Computed values

We ran r²SCAN+D3(BJ) on indium phosphide and found that its mean atomic volume is 25.4 Å^3/atom. Experiment gives it a volume of 25.41 Å³/atom (diffraction). We ran PET-OMAD-S (machine-learned potential) on Ti3VWC5 [R3m] and found that its mean atomic volume is 9.7 Å^3/atom. We ran DFT-PBEsol on Ti2Ag [I4/mmm] (-1% biaxial strain in the (001) plane) and found that its mean atomic volume is 16.5 Å^3/atom. We ran EAM (force field) on Al5WTi2 [Pmm2] (-1% equibiaxial strain in (001)) and found that its mean atomic volume is 17.1 Å^3/atom. When In3AsSb2 [Imm2] is calculated with DFT-PBEsol, the mean atomic volume is 32.4 Å^3/atom. We ran DFT-PBE on PbTaCSn [Pmm2] and found that its mean atomic volume is 24.3 Å^3/atom. We ran DFT-PBE on CsCl-type NiAl (+1.5% equibiaxial strain in (111)) and found that its mean atomic volume is 12.4 Å^3/atom. Experiment gives unstrained NiAl (Pm-3m) a volume of 11.96 Å³/atom (diffraction). When W2Mo5 [C2/m] (-0.5% uniaxial strain along [001]) is calculated with EAM (force field), the mean atomic volume is 15.7 Å^3/atom. We ran DFT (LDA) on 1T-molybdenum disulfide [P-3m1] and found that its mean atomic volume is 16.5 Å^3/atom. In the lab, MoS2 (R3m) shows a volume of 17.73 Å³/atom (diffraction). When tantalum phosphide [P-6m2] is calculated with DFT-PBEsol, the mean atomic volume is 15.5 Å^3/atom. When silicon diselenide [Ibam] is calculated with vdW-DF-cx, the mean atomic volume is 28.0 Å^3/atom. Experiment gives it a volume of 28.28 Å³/atom (diffraction). When CaSr3Si8 [R32] is calculated with DFT-PBE, the mean atomic volume is 23.1 Å^3/atom. When Si3Ge3N8 [Pm] (-0.75% equibiaxial strain in (001)) is calculated with MACE-MPA-0 (machine-learned potential), the mean atomic volume is 11.5 Å^3/atom. We ran GFN1-xTB (tight binding) on Ti4HfN5 [I4/m] (uniaxial [100] strain of -2.4%) and found that its mean atomic volume is 9.2 Å^3/atom. We ran DFT (LDA) on PbSnCl6 [Pmma] and found that its mean atomic volume is 26.1 Å^3/atom. We ran PET-OMat-S (machine-learned potential) on B2 RuZr [Pm-3m] (at 2 GPa) and found that its mean atomic volume is 17.3 Å^3/atom. In experiments on RuZr (Pm-3m) at ambient pressure, the volume is 17.21 Å³/atom (diffraction). When Sc3InN4 [R-3m] (-0.8% biaxial strain in the (0001) plane) is calculated with DFT-PBE, the mean atomic volume is 11.8 Å^3/atom. When SiGe9 [Cm] is calculated with PET-OMAD-S (machine-learned potential), the mean atomic volume is 22.5 Å^3/atom. We ran PET-MAD-S 1.6 (machine-learned potential) on CuBiS2 [R3m] and found that its mean atomic volume is 23.7 Å^3/atom. In the lab, CuBiS2 (Pnma) shows a volume of 21.81 Å³/atom (diffraction). When Sr2ZrTiO6 [P4/mmm] is calculated with DFT-PBEsol, the mean atomic volume is 13.0 Å^3/atom. When GaInTeSe [P2/m] (uniaxial [001] strain of -0.8%) is calculated with PET-MAD-S 1.6 (machine-learned potential), the mean atomic volume is 25.5 Å^3/atom. We ran PBE+D3(BJ) on wurtzite cadmium oxide and found that its mean atomic volume is 16.4 Å^3/atom. In the lab, CdO (Fm-3m) shows a volume of 12.95 Å³/atom (diffraction). We ran PET-OMat-S (machine-learned potential) on GeSiCSn [Pmm2] (at 5 GPa) and found that its mean atomic volume is 17.7 Å^3/atom. When trigonal Te [P3121] (+1.5% uniaxial strain along [11-20]) is calculated with r²SCAN+D3(BJ), the mean atomic volume is 34.4 Å^3/atom. When unstrained Te (P3221) is measured, the volume is 33.77 Å³/atom (diffraction). We ran PET-MAD-S 1.6+D3(BJ) (machine-learned potential) on Al2GaN3 [P3m1] (-1% equibiaxial strain in (0001)) and found that its mean atomic volume is 10.5 Å^3/atom. We ran EAM (force field) on CoMoTi [Ima2] (+2.4% equibiaxial strain in (100)) and found that its mean atomic volume is 15.2 Å^3/atom. We ran DFT-PBEsol on cubic CaRuO3 [Pm-3m] and found that its mean atomic volume is 11.6 Å^3/atom. In experiments on CaRuO3 (Pnma), the volume is 11.29 Å³/atom (diffraction). We ran PET-OMAD-S (machine-learned potential) on GaAlAsBi [R3m] and found that its mean atomic volume is 27.2 Å^3/atom. We ran r²SCAN+D3(BJ) on cadmium chloride [R-3m] (-1.5% equibiaxial strain in (0001)) and found that its mean atomic volume is 24.3 Å^3/atom. As measured, unstrained CdCl2 (R-3m) has a volume of 24.94 Å³/atom (diffraction). We ran PET-OMat-S (machine-learned potential) on titanium orthosilicate [F-43m] (at 5 GPa) and found that its mean atomic volume is 20.1 Å^3/atom. When Ba2ZrTiO6 [P4/mmm] is calculated with rigid-ion Morse (force field), the mean atomic volume is 13.9 Å^3/atom. When WNbO5 [I4mm] is calculated with CHGNet 0.3.0 (machine-learned potential), the mean atomic volume is 18.9 Å^3/atom.